Calculated properties

NbZrBa2O6 [P4/mmm, no. 123] by SevenNet-l3i5 (machine-learned potential) → elastic tensor component C44 63.60 GPa, Poisson's ratio (Hill) 0.283, vL (polycrystal) 6.384 km/s, aggregate shear-wave velocity VS 3.512 km/s, Debye temperature from elastic constants 473.7 K
HfN [Fm-3m], on the lattice of InN by DFT (PBEsol) → elastic tensor component C44 108.0 GPa, Poisson's ratio (Hill) 0.219, vL (polycrystal) 5.228 km/s, aggregate shear-wave velocity VS 3.137 km/s, Debye temperature from elastic constants 444.3 K; vs measured: unstrained HfN (B1, Fm-3m): Debye temperature 421 K (calorimetric, computed per mole of metal atoms, not per mole of all atoms, low-temperature specific heat); unstrained HfN (cubic, Fm-3m): Poisson's ratio 0.25; unstrained HfN (rock salt, Fm-3m): C44 150 GPa
HgS [P63mc], started as P63mc (form 2) by DFT (r2SCAN) → elastic tensor component C44 12.28 GPa, ΔE relative to P63mc (form 1) 0.31 meV/atom, Poisson's ratio (Hill) 0.385, vL (polycrystal) 3.241 km/s, aggregate shear-wave velocity VS 1.402 km/s, Debye temperature from elastic constants 158.8 K; vs measured: HgS (cinnabar, P3121): longitudinal speed of sound 2.4 km/s, transverse speed of sound 1.27 km/s; HgS (phase not stated): Debye temperature 152 K (calorimetric, extrapolated to 0 K)
Y2Lu5GaN8 [P4/mmm] by DFT (PBEsol) → elastic tensor component C44 131.8 GPa, Poisson's ratio (Hill) 0.200, vL (polycrystal) 6.027 km/s, aggregate shear-wave velocity VS 3.692 km/s, Debye temperature from elastic constants 515.7 K
Au3CsS2 [P-3m1, no. 164] by MACE-MPA-0 (machine-learned potential) → elastic tensor component C44 3.24 GPa, Poisson's ratio (Hill) 0.360, vL (polycrystal) 1.515 km/s, aggregate shear-wave velocity VS 0.709 km/s, Debye temperature from elastic constants 73.36 K
CuFe [R-3m] by MACE-MPA-0 (machine-learned potential) → elastic tensor component C44 45.22 GPa, Poisson's ratio (Hill) 0.341, vL (polycrystal) 4.963 km/s, aggregate shear-wave velocity VS 2.439 km/s, Debye temperature from elastic constants 356.7 K
WHfCN [P3m1, no. 156] by PET-OMat-S (machine-learned potential) → elastic tensor component C44 149.9 GPa, Poisson's ratio (Hill) 0.234, vL (polycrystal) 6.251 km/s, aggregate shear-wave velocity VS 3.684 km/s, Debye temperature from elastic constants 541.6 K
HgCd2S3 [P3m1, no. 156] by PET-OMat-S+D3(BJ) (machine-learned potential) → elastic tensor component C44 13.85 GPa, Poisson's ratio (Hill) 0.371, vL (polycrystal) 3.740 km/s, aggregate shear-wave velocity VS 1.691 km/s, Debye temperature from elastic constants 193.1 K
Pt by DFT (PBE) → elastic tensor component C44 66.56 GPa, Poisson's ratio (Hill) 0.396, vL (polycrystal) 3.977 km/s, aggregate shear-wave velocity VS 1.653 km/s, Debye temperature from elastic constants 223.0 K; vs measured: C44 76 GPa (fcc), Poisson's ratio 0.39, longitudinal speed of sound 3.96 km/s (polycrystal, 293 K), transverse speed of sound 1690 m/s (fcc), Debye temperature 234 K (fcc, bulk value)
ZnCdSSe [R3m, no. 160] by Stillinger-Weber (force field) → elastic tensor component C44 34.41 GPa
In5B2Sb7 [R3m, no. 160] by MACE-MPA-0 (machine-learned potential) → elastic tensor component C44 14.86 GPa
In2Te5 [I4/m, no. 87] by PET-OMat-S (machine-learned potential) → elastic tensor component C44 16.22 GPa, Poisson's ratio (Hill) 0.138, vL (polycrystal) 2.471 km/s, aggregate shear-wave velocity VS 1.601 km/s, Debye temperature from elastic constants 157.1 K
ZnMnOS [P3m1, no. 156] by DFT (PBE) → elastic tensor component C44 19.60 GPa, largest single-site spin moment (m_max) 4.424 Bohr magnetons, Poisson's ratio (Hill) 0.354, vL (polycrystal) 5.369 km/s, aggregate shear-wave velocity VS 2.553 km/s, Debye temperature from elastic constants 334.0 K
BiInC3N6 [R3c, no. 161] by MACE-MPA-0 (machine-learned potential) → elastic tensor component C44 19.30 GPa, Poisson's ratio (Hill) 0.385, vL (polycrystal) 4.575 km/s, aggregate shear-wave velocity VS 1.982 km/s, Debye temperature from elastic constants 264.6 K
AlB2N3 [P3m1, no. 156] by rVV10 → elastic tensor component C44 5.40 GPa, Poisson's ratio (Hill) 0.245
delafossite AgTaN2 [R-3m] by MACE-MPA-0+D3(BJ) (machine-learned potential) → elastic tensor component C44 34.16 GPa, Poisson's ratio (Hill) 0.330, vL (polycrystal) 5.208 km/s, aggregate shear-wave velocity VS 2.622 km/s, Debye temperature from elastic constants 367.8 K
Al2BiScO6 [R3, no. 146] by MACE-MPA-0 (machine-learned potential) → elastic tensor component C44 66.71 GPa, Poisson's ratio (Hill) 0.313, vL (polycrystal) 6.471 km/s, aggregate shear-wave velocity VS 3.378 km/s, Debye temperature from elastic constants 502.0 K
Ti4S7Se [R3m, no. 160] by DFT (PBE) (remark: doubtful) → elastic tensor component C44 24.54 GPa, Poisson's ratio (Hill) 0.247, vL (polycrystal) 4.814 km/s, aggregate shear-wave velocity VS 2.788 km/s, Debye temperature from elastic constants 338.5 K
CdCuO2 [R3m] by SevenNet-l3i5 (machine-learned potential) → elastic tensor component C44 11.49 GPa, Poisson's ratio (Hill) 0.433, vL (polycrystal) 4.516 km/s, aggregate shear-wave velocity VS 1.552 km/s, Debye temperature from elastic constants 216.5 K
Ga4InN5 [I-4m2, no. 119] by PET-OMAD-S+D3(BJ) (machine-learned potential) → elastic tensor component C44 114.2 GPa, Poisson's ratio (Hill) 0.293, empirical Vickers hardness estimate 12.75 GPa, vL (polycrystal) 6.684 km/s, aggregate shear-wave velocity VS 3.616 km/s, Debye temperature from elastic constants 525.9 K
YS [Fm-3m, no. 225], lattice parameters set to LaS values by DFT (PBEsol) → elastic tensor component C44 17.77 GPa, Poisson's ratio (Hill) 0.235, vL (polycrystal) 4.234 km/s, aggregate shear-wave velocity VS 2.492 km/s, Debye temperature from elastic constants 283.1 K; vs measured: YS (Fm-3m): longitudinal speed of sound 5.79 km/s (from the elastic constants, on a single crystal), transverse speed of sound 3.18 km/s (from the elastic constants, on a single crystal); unstrained YS (Fm-3m): C44 30 GPa, Poisson's ratio 0.284 (single crystal, isotropic average of ultrasonic single-crystal elastic constants), Debye temperature 358 K (single crystal, calorimetric, low-temperature specific heat)
SnMgO2 [I4mm, no. 107] by SevenNet-l3i5+D3(BJ) (machine-learned potential) → elastic tensor component C44 8.05 GPa, Poisson's ratio (Hill) 0.348
Pb3SSeTe [P3m1, no. 156] by MACE-MPA-0 (machine-learned potential) → elastic tensor component C44 31.23 GPa, Poisson's ratio (Hill) 0.284, vL (polycrystal) 3.044 km/s, aggregate shear-wave velocity VS 1.672 km/s, Debye temperature from elastic constants 176.9 K
Li4NaF5 [R-3m] by PET-MAD-S 1.6 (machine-learned potential) → elastic tensor component C44 44.48 GPa